| Crystal | Space group | Case | Functional | Remark | Result | measured |
|---|---|---|---|---|---|---|
| rhombohedral NaTlO | R3m | - | DFT (r2SCAN) | - | formation energy -1.06 eV per atom | - |
| tetragonal BaPbMo2O8 | I-4 | - | DFT (r2SCAN) | - | net magnetic moment 0.00 μB per atom | - |
| trigonal Pb2SeBr2 | P-3m1 | carriers: electrons | full matrix elements in PBEsol, on HSE06's bands | - | electron mobility from full matrix elements 59 cm²/(V s) | - |
| cubic perovskite PbGeO3 | - | - | DFT (PBE) | - | density 9.22 g/cm³; energy above competing phases 217 meV/atom; cohesive energy 4.48 eV/atom; states at Fermi level 0.04 per eV per atom | PbGeO3 (phase not stated): density 6.54 g/cm³ (single crystal) |
| tetragonal Pt2InAl | I4/mcm | wavelength: 633, thickness: 10 | DFT (PBE) | - | chroma C* 3; share of sunlight that a flat surface absorbs 32 %; share of daylight that a film 10 nm thick passes 27 %; width of the hyperbolic range of photon energy 0.00 eV | - |
| rhombohedral Ba2CdWO6 | R-3 | - | a calculation of effective masses (r²SCAN on HSE06's structure, without spin-orbit coupling) | - | mean hole mass in r2SCAN 0.97 mₑ; density-of-states mass of the electrons 4.12 mₑ; electron mass in the lightest direction 1.96 mₑ; electron mass in the heaviest direction 2.05 mₑ; electrons' distance to the next band at their edge 0.65 eV; density-of-states mass of the holes 7.91 mₑ | - |
| antiperovskite Ti3InN | - | - | DFT (PBEsol) | - | density 6.33 g/cm³; states at Fermi level 0.92 per eV per atom | density 6.15 g/cm³ (cubic, X-ray density) |
| rock-salt LaSe | - | - | linear response in PBEsol | - | electron-phonon coupling λ 0.36 | electron–phonon coupling constant 0.42 (by McMillan's formula, quoted in Table S2 with specific-heat data) |
| trigonal LiAcSbH | P3m1 | - | DD-r²SCANH with spin-orbit coupling | - | calculated band gap 2.12 eV | - |
| tetragonal MgGa2SiN4 | I-42m | - | hybrid DFT (HSE06) | - | calculated least direct gap 4.39 eV; density 4.71 g/cm³; energy above competing phases 30 meV/atom | - |
| TlAsF6 | R-3 | - | DFT (r2SCAN) | - | formation energy -2.34 eV per atom | - |
| tetragonal MgPdF4 | I4/mcm | - | DFT (r2SCAN) | - | density 5.08 g/cm³; energy above competing phases 140 meV/atom; cohesive energy 4.04 eV/atom | - |
| orthorhombic K3PtAu2 | Cmcm | - | r²SCAN+rVV10 | - | width of the hyperbolic range of photon energy 1.86 eV; chroma C* 9; lightness L* 64; redness a* 0.00; yellowness b* 9; least plasma energy over polarisations 1.60 eV | - |
| cuspidine-type Er4Al2O9 | - | - | hybrid DFT (HSE06) | 4f levels left out | calculated band gap 5.93 eV | - |
| BeSiP2 | I-42d | - | DFT (r2SCAN) | - | density 2.46 g/cm³; energy above competing phases -153 meV/atom; cohesive energy 4.26 eV/atom | - |
| orthorhombic BiHg2F5 | Amm2 | - | optB86b-vdW | - | volume 17.2 Å³ per atom | - |
| CaSnSiO5 | C2/c | - | the Bethe-Salpeter equation (on r²SCAN's bands) | - | binding energy of the lowest singlet exciton by the Bethe-Salpeter equation 0.625 eV; height of the first bright exciton above the lowest singlet 370 meV; separation of the lowest singlet from the first that isn't dark 370 meV; total oscillator strength of the first bright exciton 0.74 per nm³; best-polarised oscillator strength of the first bright exciton 2.2 per nm³; height of the lowest singlet exciton above the lowest triplet 183.1 meV | - |
| orthorhombic LiCa2Pt2 | Immm | - | DFT (r2SCAN) | - | phonon-limited resistivity at 300 K along the best direction in r2SCAN 4.89 μΩ cm; ratio of the highest to the lowest resistivity by direction in r2SCAN 2.48; phonon-limited resistivity at 77 K by Ziman's formula in r2SCAN 1.46 μΩ cm; rise of the phonon-limited resistivity with temperature at 300 K in r2SCAN 0.36 % per K; Drude lifetime of the electrons at 300 K 25.5 fs; plasma energy in r2SCAN 4.92 eV | - |
| tetragonal LiCa2Ta3O10 | I-4m2 | - | DFT (r2SCAN) | - | net magnetic moment 0.00 μB per atom | - |
| orthorhombic K2SnAs2 | Ibam | - | Slack's formula on r²SCAN+rVV10's elastic constants | - | lattice thermal conductivity at 300 K by Slack's formula 0.4 W/(m K) | - |
| tetragonal CaCu2Al2 | I4/mmm | - | DFT (r2SCAN) | - | bulk modulus 78 GPa | - |
| triclinic NaI3Br3 | P1 | - | DFT (r2SCAN) | - | formation energy -0.55 eV per atom | - |
| tetragonal WCoP | P4/nmm | - | DFT (r2SCAN) | - | net magnetic moment 0.00 μB per atom | - |
| trigonal TiTeS | P-3m1 | - | r²SCAN+rVV10, harmonic | - | lowest optical phonon at Γ (negative if imaginary) by r2SCAN 33 cm⁻¹; highest phonon at Γ without the LO shift by r2SCAN 359 cm⁻¹; lowest phonon among the waves that double the cell (negative if imaginary) by r2SCAN 17 cm⁻¹; frequency of the most imaginary phonon by r2SCAN (negative, or 0 if there is none) 0 cm⁻¹; top of the phonon spectrum by r2SCAN 361 cm⁻¹; mean phonon frequency by r2SCAN 176 cm⁻¹ | - |
| KNO2 | Cm | - | r²SCAN+rVV10 | - | static dielectric constant 4.3 | KNO2 (phase not stated): static permittivity 25 (305 K) |
| Pr3NbSb5 | P63/mcm | - | r²SCAN+rVV10 | - | formation energy -0.99 eV per atom | - |
| Si2As6O7 | R-3 | - | DFT (r2SCAN) | - | net magnetic moment 0.00 μB per atom | - |
| monoclinic MgMoO4 | C2/c | - | r²SCAN+rVV10 | - | volume 11.1 Å³ per atom | MgMoO4 (C2/m): volume 13.23 Å³/atom (293 K, diffraction) |
| CaMg4SiSb2 | R-3m | - | DFT (r2SCAN) | - | density 3.30 g/cm³; energy above competing phases 7 meV/atom; cohesive energy 2.96 eV/atom | - |
| tetragonal YOS | I4/mmm | - | the Bethe-Salpeter equation (on r²SCAN's bands) | - | binding energy of the lowest singlet exciton by the Bethe-Salpeter equation 0.456 eV; height of the lowest singlet exciton above the lowest triplet 511.5 meV | - |
| trigonal NaSrAg2As2 | P-3m1 | - | DFT (r2SCAN) | - | resistivity at 300 K of a square wire 8 nm wide in r2SCAN 31.6 μΩ cm | - |
| LuAuO2 | R-3m | - | hybrid DFT (HSE06) | - | volume 15.8 Å³ per atom | - |